First-principles data

| Formula | Space group | Method | Volume by a learned potential, on a structure that it relaxed and DFT didn't [Å³ per atom] | Formation energy by a learned potential, on a structure that it relaxed and DFT didn't [eV per atom] | Energy above rivals by a learned potential, on a structure that it relaxed and DFT didn't [meV per atom] | experiment |
|---|---|---|---|---|---|---|
| La5LuF18 | P1 | a learned potential, on a structure that the potential relaxed and DFT didn't | 13.04 | -4.465 | 19 | - |
| NiPtTe2 | R3m | a learned potential, on a structure that the potential relaxed and DFT didn't | 20.90 | -0.246 | 82 | - |
| CaPdSi3 | No. 65 | a learned potential, on a structure that the potential relaxed and DFT didn't | 18.03 | -0.467 | 61 | - |
| PtCdSb | No. 216 | a learned potential, on a structure that the potential relaxed and DFT didn't | 21.30 | -0.376 | 60 | - |
| MoBeGa2 | I4/mmm | a learned potential, on a structure that the potential relaxed and DFT didn't | 13.19 | -0.188 | 39 | - |
| Pb2Ge10Te11I2 | No. 8 | a learned potential, on a structure that the potential relaxed and DFT didn't | 28.55 | -0.143 | 21 | - |
| Ba6CdGe2 | No. 189 | a learned potential, on a structure that the potential relaxed and DFT didn't | 39.60 | -0.383 | 83 | - |
| Rb2W4O13 | No. 3 | a learned potential, on a structure that the potential relaxed and DFT didn't | 15.19 | -2.293 | 12 | - |
| NaBO2 | P63/m | a learned potential, on a structure that the potential relaxed and DFT didn't | 12.93 | -2.479 | 67 | NaBO2 (R-3c): volume = 11.08 Å³/atom (diffraction), formation enthalpy = -977 kJ/mol (298 K) |
| La3CdC | No. 221 | a learned potential, on a structure that the potential relaxed and DFT didn't | 28.32 | -0.192 | 49 | - |
| CaNb2O6 | No. 162 | a learned potential, on a structure that the potential relaxed and DFT didn't | 13.06 | -3.073 | 49 | CaNb2O6 (Pbcn): volume = 12.41 Å³/atom (diffraction), formation enthalpy = -2675.2 kJ/mol (298 K) |
| NaAuF4 | C2/m | a learned potential, on a structure that the potential relaxed and DFT didn't | 13.99 | -1.786 | 16 | NaAuF4 (I4/mcm): volume = 13.90 Å³/atom (diffraction) |